Benchmark for AuPS4 (P-1)

Volume
- calculated, rev-vdW-DF2: 25.44 Å³/atom
- calculated, r2SCAN+rVV10: 25.53 Å³/atom
- calculated, optB86b-vdW: 25.3 Å³/atom
- lab: 26.50 Å³/atom (diffraction)